BaSc2Si3O10 (P21/m): theory against experiment

Volume: calculated: r2SCAN 12.44 Å³/atom | expt.: 12.37 Å³/atom (diffraction)